## Y3GaS6 (space group Cmc21, #36)
hybrid DFT (HSE06) results
calculated bandgap energy: 3.11 eV
experimental value: band gap = 2.88 eV (powder, optical absorption edge)

## cation-ordered rock-salt Li3NbO4
GW (G0W0 from r2SCAN) results
calculated widest DOS gap near the Fermi level EF: 6.281 eV
calculated energy gap between occupied and unoccupied states: 6.281 eV

## LaNb2O6 (space group C2/m, #12)
DFT (r2SCAN) results
N(E) within ~0.2 eV of EF: 0.089 states/eV per atom

## HfNb3WC5 (space group R3m, #160), zirconium on the tungsten site (Zr_{W}), sublattice concentration 1/4
OFR2 results
N(E) within ~0.4 eV of EF: 0.302 states/eV per atom

## MgZnSiGeO6 (space group Cm, #8)
DFT (PBEsol) results
static dielectric constant: 20.0

## HgSnSe (space group P3m1, #156), antimony on the tin site (Sb_{Sn}), sublattice concentration 1/9
DFT (r2SCAN) results
unit-cell edge length a: 4.212 Å
lattice parameter c: 5.542 Å
average distance from the dopant site to its 6 nearest neighbors: 3.198 Å
atomic volume change ΔΩ/Ω0: -2.421 %

## BaCuPS4 (space group I-4, #82), (100) surface, film 16.9 angstroms in thickness
hybrid DFT (HSE06) results
ionization potential (IP): 5.69 eV

## AgZn2AlO4 (space group Fmm2, #42)
DFT (PBEsol) results
remark: doubtful: it relaxed to a cell whose proportions differ from the given one's by over 8%
volume per atom: 12.1 Å^3/atom